compound & space group & system & measured & functional & V/N [A^3/atom] \\
\hline
InGa$_{4}$AlN$_{6}$ & P3m1 & - & - & PBE & 12.3 \\
BeZnS$_{2}$ & R3m & (0001)-plane biaxial strain: +2% & - & PBEsol & 17.2 \\
zinc blende GaN & F-43m & (001)-plane biaxial strain: +0.8% & unstrained GaN (P63mc): volume = 11.52 Å³/atom (diffraction) & Stillinger-Weber (force field) & 11.6 \\
Na4SnS4 & P-421c & -2% uniaxial strain along [110] & - & PET-OMAD-S (machine-learned potential) & 23.2 \\
Co3NiSi8 & C2/m & +0.5% biaxial strain in the (001) plane & - & PBE & 13.0 \\
Hf$_{4}$ZrN$_{5}$ & Immm & (001)-plane biaxial strain: +0.5% & - & PBEsol & 11.5 \\
HfMn$_{3}$Fe$_{3}$Ge$_{6}$ & P2 & uniaxially strained by -1% along [100] & - & PET-OMat-S (machine-learned potential) & 13.9 \\
SiPt & I-4m2 & - & SiPt (Pnma): volume = 14.79 Å³/atom (diffraction) & MACE-MPA-0 (machine-learned potential) & 15.6 \\